Simulation summary

compound & space group & case & functional & remark & result & measured \\
\hline
magnesium germanium nitride & P3m1 & - & mBJ & - & theoretical E_gap 1.23 eV & MgGeN2 (Pna21): band gap 4.28 eV (film, optical transmittance) \\
CuBr & - & sheet & GFN1-xTB (tight binding) & - & electron effective mass m* 0.81 m₀ & - \\
bcc elemental chromium & - & at 3 GPa & r2SCAN & - & density of states within about 0.2 eV of the Fermi energy 0.604 states/eV per atom; avg. Fermi velocity vF 5.738 10⁵ m/s; direction-averaged Drude plasma frequency 7.332 eV; mean ρ0 × λ over crystal directions 5.957 10⁻¹⁶ Ω m² & - \\
lead manganese nitride Pb₂MnN₂ & I4/mmm & - & r2SCAN+rVV10 & doubtful & near-EF spin polarization 48.16 % & - \\